Computed values

## gadolinium silver silicide Gd2AgSi3 (space group Imm2)
r²SCAN+rVV10 results
largest atom-resolved magnetic moment: 7.13 μB
saturation magnetization: 0.00 T
abs((N_↑ − N_↓)/(N_↑ + N_↓)) at EF: 0.00 %
energy by which FM order is favored over the best competing order: -11 meV per magnetic atom

## sodium magnesium telluride Na2MgTe2 (space group Ibam)
r²SCAN results
E_form: -1.1 eV atom⁻¹

## strontium yttrium sulfide SrY2S4 (space group Pnma)
r²SCAN results
modulus of rigidity: 34 GPa
Young's modulus: 87 GPa

## MgAuIn intermetallic (space group F-43m), (110) slab
r²SCAN+rVV10 results
E_surf: 1.0 J m⁻²

## lanthanum niobium oxide LaNb8O14 (space group Pbam)
r²SCAN results
modulus of rigidity: 106 GPa
Young's modulus: 271 GPa

## Zr3RuO (space group Cmcm)
r²SCAN results
modulus of rigidity: 74 GPa
Young's modulus: 193 GPa

## Sr7Ag8In(AsO4)8 (space group P1)
HSE results
ρ_calc: 5.45 g/cm3
energy relative to competing phases: 52 meV per atom

## Ag2HgGeTe2S2 (space group Fmm2), (110) slab
r²SCAN+rVV10 results
E_surf: 0.4 J m⁻²

## lithium niobate-type FeTiO3
HSE results
volume: 10 Å3/atom
measured: FeTiO3 (R-3): volume = 10.53 Å³/atom (diffraction)

## molybdenum silicide Mo3Si4 (space group I4/mmm), interstitial O
r²SCAN results
binding energy of an extra oxygen atom to the host lattice: -0.45 eV
excess volume of the cell with one added O atom over the pristine cell: 11.4 Å³
M_tot(host cell + one O atom) − M_tot(host cell): 0.00 μB

## Ag2CdSiSe3S (space group Cm), Cd antisite on the Si site
the study of a defect (r²SCAN+rVV10, against HSE06's band edges) results
formation energy of the defect with the Fermi level at mid-gap, under growth conditions that favour it: 1.43 eV

## Ag6SnO4(SO4) (space group I41/amd)
r²SCAN results
ρ_calc: 6.59 g/cm3
energy relative to competing phases: 80 meV per atom
cohesive energy of the solid: 3.65 eV atom⁻¹